Simulation summary

DFT (r2SCAN) run on hexagonal InGaO3 (P63/mmc) finished: calculated energy gap = 2.23 eV [lab value: InGaO3 (β-Ga2O3 type, C2/m): band gap 3.3 eV (approximate)]
DFT-PBEsol run on Zr2GeSiO8 (P-4m2), +3% biaxial strain in the (100) plane, other dimensions held finished: calculated energy gap = 4.53 eV
PW91 run on trigonal Cd2HgS2Se (P3m1) finished: calculated energy gap = 0.00 eV
AM05 run on cubic PrO2 (Fm-3m) (remark: 4f levels left out) finished: calculated energy gap = 0.00 eV [lab value: band gap 2.0 eV (fluorite, powder, diffuse reflectance)]